Computed values

Sr3CaN2F2 (R-3m) was studied in DFT (r2SCAN), where its volume per atom equals 18.1 Å^3/atom.
AlNb$_{2}$V$_{3}$ (R$\bar{3}$m) was studied in DFT (PBEsol), where its bulk modulus B equals 183 GPa.
Within SCAN, Ba2SrSc4O9 (R-3m) (remark: doubtful: it includes the strain energy of another functional's geometry) is found to have an energy of mixing ΔE$_{mix}$ (reference states: Ba$_{3}$Sc$_{4}$O$_{9}$ and Sr$_{3}$Sc$_{4}$O$_{9}$, both in space group R$\bar{3}$m) of 13.21 meV atom⁻¹.
RbMgAsCl6 (P312) was studied in DFT (r2SCAN), where its calculated VBM–CBM gap equals 3.89 eV.
Within r2SCAN+rVV10, RhPt3 (Pm-3m) (remark: doubtful) is found to have a mean Fermi speed of 3.246 10⁵ m/s.
Within DFT (r2SCAN), CsPb$_{2}$RbSTe$_{2}$ (Cm) (applied [001]–[010] shear of +5.4%) is found to have a ⟨d$_{NN}$⟩ of 3.059 Å, a min. S–1NN distance of 2.714 Å and a first-shell S bond distance (max.) of 2.716 Å.
Within DFT (PBEsol), LaY2HfO (P4/mmm) is found to have a calculated VBM–CBM gap of 0.00 eV.
Within PET-OMat-S (machine-learned potential), BCNa (P6$_{3}$/mmc) (-1.5% (0001) biaxial strain) is found to have a strain energy E$_{s}$ of 7.662 meV atom⁻¹ and an average in-plane stress (tensile positive) of -8.831 GPa.
Within DFT (PBEsol), CuHfInNi (F$\bar{4}$3m) is found to have a DOS within ~0.2 eV of E$_{F}$ of 0.416 states/eV per atom, a mean Fermi speed of 4.401 10⁵ m/s, a shear modulus (VRH average) of 58.96 GPa, a Young's modulus E in the Hill approximation of 156.6 GPa, a stiffness matrix element C11 of 195.7 GPa and a stiffness matrix element C12 of 129.6 GPa.
Within WC, Al$_{2}$Pd$_{2}$Sc (C2/m) is found to have a DOS within ~0.2 eV of E$_{F}$ of 0.395 states/eV per atom.
Ba$_{2}$O$_{3}$Sc (Immm) ([001] axis strained uniaxially by +1.5%) was studied in hybrid DFT (HSE06), where its DOS within ~0.2 eV of E$_{F}$ equals 0.104 states/eV per atom, its strain energy E$_{s}$ equals 1.517 meV atom⁻¹ and its axial stress under uniaxial loading (tensile positive) equals 1.727 GPa.
CoIn$_{2}$Sc$_{3}$ (P4/mmm) was studied in PET-OMat-S (machine-learned potential), where its stiffness matrix element C44 equals 56.45 GPa, its ν (Hill average) equals 0.269, its longitudinal wave speed c$_{L}$ in a polycrystal equals 4.853 km s⁻¹, its polycrystalline shear wave velocity equals 2.730 km s⁻¹ and its θ$_{D}$ from the mean sound velocity equals 332.6 K.
GaGeTi$_{4}$ (P4/mmm) was studied in rSCAN (remark: doubtful: it includes the strain energy of another functional's geometry), where its formation energy from the elements equals -0.46 eV per atom.
Within DFT (r2SCAN), ordered Sn$_{0.75}$Si$_{0.25}$ (Pmma) is found to have a lowest zone-center optical phonon frequency (negative if imaginary) of 38.92 cm⁻¹.
In the lab, unstrained NbTe2 (C2/m) shows a volume of 26.20 Å³/atom (diffraction). Within r2SCAN+D3(BJ), 1T-NbTe$_{2}$ ([1$\bar{1}$00] axis strained uniaxially by -1.5%) is found to have a volume per atom of 26.7 Å^3/atom.
Within DFT (PBEsol), AlAuS$_{2}$ (I$\bar{4}$2d) is found to have a lowest zone-center optical phonon frequency (negative if imaginary) of -31.83 cm⁻¹.
Within optB88-vdW, CuO$_{3}$Sr$_{2}$ (Immm) (+2.4% (001) biaxial strain) is found to have a DOS within ~0.2 eV of E$_{F}$ of 0.121 states/eV per atom, a strain energy E$_{s}$ of 9.100 meV atom⁻¹ and an average in-plane stress (tensile positive) of 4.049 GPa.
AlNaS$_{2}$ (P$\bar{3}$m1) was studied in PET-MAD-S 1.6 (machine-learned potential), where its bulk modulus B equals 62 GPa.
Within PET-OMat-S (machine-learned potential), CuGeRh$_{2}$ (Fm$\bar{3}$m) is found to have a volume per atom of 13.4 Å^3/atom.
In$_{3}$Sc$_{2}$Sr (P4/mmm) (lattice parameters set to CaSc$_{2}$In$_{3}$ values) was studied in HISS, where its calculated VBM–CBM gap equals 0.00 eV.
Within PBEsol+D3(BJ), Cs$_{3}$F$_{4}$Tl (R3m) is found to have a formation energy from the elements of -2.48 eV per atom.
Within DFT-LDA, NaCdP (P63/mmc) (remark: without LO-TO splitting) is found to have a highest-frequency Γ mode without LO–TO splitting of 299 cm⁻¹.
Ru$_{3}$Ta (P6$_{3}$/mmc) was studied in hybrid DFT (HSE06) (remark: without LO-TO splitting), where its highest-frequency Γ mode without LO–TO splitting equals 241 cm⁻¹.
Within DFT (PBEsol), In$_{3}$Na$_{3}$S$_{4}$Se$_{2}$ (C2/m) is found to have a shear modulus (VRH average) of 24.75 GPa, a Young's modulus E in the Hill approximation of 63.13 GPa, a highest Γ-point phonon frequency of the simulation cell of 267.1 cm⁻¹, an energy of mixing ΔE$_{mix}$ (reference states: NaInSe$_{2}$ and NaInS$_{2}$, both in space group P$\bar{3}$m1) of 5.603 meV atom⁻¹, a ν (Hill average) of 0.275 and a longitudinal wave speed c$_{L}$ in a polycrystal of 4.247 km s⁻¹.